With HSE, we obtain for scheelite-type scandium vanadate (-1.5% biaxial strain in the (001) plane) a calculated Eg^dir of 4.169 eV, a strain energy Es of 5.319 meV/atom and a mean in-plane normal stress in the tension-positive convention of -5.618 GPa. When unstrained ScVO4 (I41/amd) is measured, the optical gap is 3.49 eV (77 K, lowest band of the luminescence excitation spectrum).
Calculations on ScTi2B6 (P6/mmm) with r²SCAN yield a V/N of 9 A^3/atom.
With HISS, we obtain for Ti2VIr2CuGa2 (No. 115) a calculated band gap Eg of 0.0 eV.
Calculations on Pt2B (Fm-3m) with DFT-LDA yield a V/N of 12 A^3/atom.